We ran r2SCAN+U+rVV10 on K3Na3CuBr8 [C2/m] and found that its volume is 30.6 Å³ per atom. We ran r2SCAN+rVV10 shifted to the HSE06 gap on NiAl2Se4 [#166] and found that its calculated onset above band gap is 0.11 eV, its onset of direct absorption at 10 per μm is 2.37 eV, its direct absorption at 589 nm is 0.00 per μm and its efficiency of an ideal solar cell 0.5 μm thick by direct absorption is 17.7 %. When 2H-CrS2 is calculated with r2SCAN+rVV10, the mean electron mass is 4.40 electron masses. When KMgUCl6 [#163] is calculated with r2SCAN+U, the electron density of states mass is 10 m_e, the effective density of conduction states at 300 K is 7.9e+20 per cm³, the distance to the next conduction band of its spin is 0.00 eV, the distance to the conduction bottom of the other spin is 0.41 eV, the hole density of states mass is 39 m_e and the effective density of valence states at 300 K is 6.2e+21 per cm³. When Sr4AgAuN2 [#38] is calculated with r2SCAN (remark: metallic, and in good metals electrons carry most of the heat), the bulk over shear modulus is 1.89, the longitudinal sound speed is 3.70 km/s, the transverse sound speed is 2.06 km/s, the mean sound speed is 2.30 km/s, the Debye temperature is 238 K and the minimum lattice thermal conductivity is 0.53 W/(m K). We ran r2SCAN on CuAuAl [#40] and found that its unscreened plasma energy of free electrons is 7.44 eV, its least unscreened plasma energy over polarisations is 6.62 eV, its lowest plasmon is 15.24 eV, its plasmonic quality −ε1/ε2 at 633 nm is 0.55, its sunlight absorbed by an opaque piece is 32 % and its daylight through a 10 nm film is 31 %. We ran HSE06 on FrGa3 [#119] and found that its calculated band gap is 0.37 eV. When MoNi6Pd [#123] is calculated with r2SCAN, the largest spin moment within a sphere is 0.66 μB. When Mg6NiCoO8 [#123] is calculated with r2SCAN+U, the quadrupole coupling size (Co) is 110 MHz and the highest NQR line (Co) is 23.5 MHz. We ran r2SCAN on Rh2Ir [#139] and found that its nearest neighbours (Rh–Ir) is 2.68 Å. We ran r2SCAN+U on K4CdNp3O12 [#229] and found that its field gradient Vzz (K) is 0.31 ×10²¹ V/m², its field gradient's asymmetry (K) is 0.00, its quadrupole coupling size (K) is 0.448 MHz, its highest NQR line (K) is 0.224 MHz and its field gradient Vzz (Cd) is 0.00 ×10²¹ V/m². We ran r2SCAN+rVV10 on Y8NiTe4Se3 [R-3m] and found that its nearest neighbours (Y–Ni) is 2.68 Å, its nearest neighbours (Y–Se) is 2.88 Å and its nearest neighbours (Y–Te) is 3.07 Å. We ran HSE06 on K2IrCl6 [#225] and found that its sizes of the largest moments within atomic spheres (Ir) is 0.61 μB. In the lab, it shows an ordered moment of 0.8 μB (for Ir). We ran r2SCAN on TmMo2O7F [#13] and found that its hole mass (along a) is 1.0 m_e and its hole mass (along c) is 4.1 m_e. When SrN2I2 [#12] is calculated with r2SCAN+rVV10, the energy above hull is 24 meV/atom, the cohesive energy is 4.05 eV/atom, the density is 3.25 g/cm³ and the formation energy with spin-orbit coupling is -1.150 eV/atom. We ran r2SCAN on La3Tl5 [#63] and found that its states at the Fermi level per eV per atom of its element (La 5d) is 0.84, its states at the Fermi level per eV per atom of its element (La 4f) is 0.088, its states at the Fermi level per eV per atom of its element (Tl 6s) is 0.027 and its states at the Fermi level per eV per atom of its element (Tl 6p) is 0.34. When La5Co2Al2 [Pbam] is calculated with r2SCAN, the quadrupole coupling size (Al) is 5.08 MHz and the highest NQR line (Al) is 1.35 MHz. We ran r2SCAN on FeNi2Pt8 [#12] and found that its states at the Fermi level is 0.84 per eV per atom. When YRuAl5 [#123] is calculated with r2SCAN, the nearest neighbours (Ru–Al) is 2.52 Å and the nearest neighbours (Y–Al) is 3.02 Å. When CmB3O6 [C2/c] is calculated with r2SCAN, the distance to the next valence band of its spin is 0.20 eV. We ran r2SCAN+U on RbK2GdCr2O8 [#5] and found that its nearest neighbours (Cr–O) is 1.63 Å, its nearest neighbours (Gd–O) is 2.24 Å, its nearest neighbours (K–O) is 2.62 Å and its nearest neighbours (Rb–O) is 3.02 Å. When SrPd2SnP [#129] is calculated with r2SCAN, the mean Bader charge (Sr) is 1.41 e, the mean Bader charge (Pd) is -0.52 e, the mean Bader charge (Sn) is 0.15 e and the mean Bader charge (P) is -0.52 e. When Mg4Pt3Ag [#166] is calculated with r2SCAN, the calculated band gap is 0.00 eV. When Nd2(SO4)3 [#15] is calculated with HSE06 (remark: 4f levels left out), the calculated least direct gap is 7.34 eV. When LaAg3F6 [#14] is calculated with r2SCAN, the mean Bader basin volume (Ag) is 17.4 Å³, the mean Bader basin volume (La) is 17.8 Å³ and the mean Bader basin volume (F) is 13.1 Å³. When Na2TiVO5 [#36] is calculated with r2SCAN+U, the electron density of states mass is 7.8 m_e, the effective density of conduction states at 300 K is 5.5e+20 per cm³, the distance to the next conduction band of its spin is 0.00 eV, the distance to the conduction bottom of the other spin is 0.41 eV, the hole mass is 8.3 m_e and the hole density of states mass is 9.3 m_e. We ran r2SCAN on YPt2Al9 [#141] and found that its width of hyperbolic range is 0.00 eV and its mean interband ε2 from 800 to 2500 nm is 64. We ran r2SCAN on ScCu3Si2 [#71] and found that its resistivity times mean free path along worst axis is 33.6 ×10⁻¹⁶ Ω m². We ran r2SCAN+U on CuZn2IrO6 [#14] and found that its volume is 10.5 Å³ per atom. We ran r2SCAN on EuNi2Cu3 [#191] and found that its field gradient Vzz (Eu) is 5.63 ×10²¹ V/m², its field gradient's asymmetry (Eu) is 0.00, its quadrupole coupling size (Eu) is 123 MHz, its highest NQR line (Eu) is 36.9 MHz, its field gradient Vzz (Ni) is -2.89 ×10²¹ V/m² and its field gradient's asymmetry (Ni) is 0.00. When Na4LiAt5 [#166] is calculated with r2SCAN+rVV10, the distance to the next valence band is 0.00 eV. We ran r2SCAN+rVV10 shifted to the HSE06 gap on HgGaSeCl [#156] and found that its refractive index at 589 nm (across c) is 2.77 and its refractive index at 589 nm (along c) is 2.59.